## Co3Ni4Cu3 (P3m1, trigonal), -1% biaxial strain in the (0001) plane
MACE-MPA-0 (machine-learned potential) results
strain energy: 2.800 meV/atom
mean in-plane stress (negative in compression): -4.128 GPa

## In3GaP2As2 (Amm2), at 1 GPa
GGA-PBEsol results
cell length a: 4.140 Å
cell parameter along the b axis: 8.254 Å
unit cell dimension c: 11.70 Å
theoretical density: 5.199 g/cm³
mean distance to the closest neighbouring atom: 2.482 Å
smallest first-neighbour distance of phosphorus: 2.392 Å

## NaAgCl2 (R-3m, rhombohedral)
PET-OMat-S (machine-learned potential) results
volume per atom: 23 Å³ per atom

## SrEu (Cmmm), +4.5% shear strain between [010] and [001]
r²SCAN results
density of states N(E) averaged over approximately E_F ± 0.4 eV: 1.483 states/eV per atom
maximum local spin moment: 7.296 μ_B

## ordered Sn0.5Ge0.25Si0.25 (Pmm2, orthorhombic)
rSCAN results
calculated band-gap energy: 0.0 eV

## zinc-blende Sn0.5Si0.5, -4.5% biaxial strain in the (111) plane, other dimensions held
GGA-PBEsol results
lowest Γ-point phonon frequency excluding acoustic modes (imaginary reported as negative): 374.6 cm⁻¹

## MgMoO4 (Cmcm)
r²SCAN0 results
calculated direct gap E_g,dir: 6.482 eV
lab value: MgMoO4 (C2/m): band gap 4.97 eV (single crystal, optical absorption edge)

## zinc-blende GaN (F-43m, cubic), +1.5% uniaxial strain along [111]
DFT-LDA results
volume per atom: 12 Å³ per atom
lab value: unstrained GaN (P63mc): volume 11.52 Å³/atom (diffraction)

## PbGeC2 (P-4m2), +2% uniaxial strain along [110]
GW (G0W0@LDA) results
calculated direct gap E_g,dir: 0.746 eV

## SnGe4Se5 (I4/mmm)
MACE-MPA-0 (machine-learned potential) results
lowest Γ-point phonon frequency excluding acoustic modes (imaginary reported as negative): -60.58 cm⁻¹

## Cs4TiSnCl12 (P4/mmm, tetragonal), at 1 GPa
CHGNet 0.3.0 (machine-learned potential) results
volume per atom: 31 Å³ per atom

## SnSi2Ge3 (P3m1, trigonal)
GFN1-xTB (tight binding) results
remark: without LO-TO splitting
highest phonon wavenumber at q = 0 (without LO–TO splitting): 340 cm⁻¹

## spinel CdGa2O4 (Fd-3m, cubic)
GFN1-xTB (tight binding) results
volume per atom: 12 Å³ per atom

## HfZr7N8 (I4/mmm), +1% uniaxial strain along [100]
PET-OMat-S (machine-learned potential) results
volume per atom: 12 Å³ per atom

## Ti2WN3 (Immm)
DFT-LDA results
remark: doubtful: it includes the strain energy of another functional's geometry
ΔE_f: -1.6 eV/atom

## ordered Mg0.5Zn0.5O (Cm, monoclinic), -1.5% biaxial strain in the (001) plane
GGA-PBEsol results
volume per atom: 12 Å³ per atom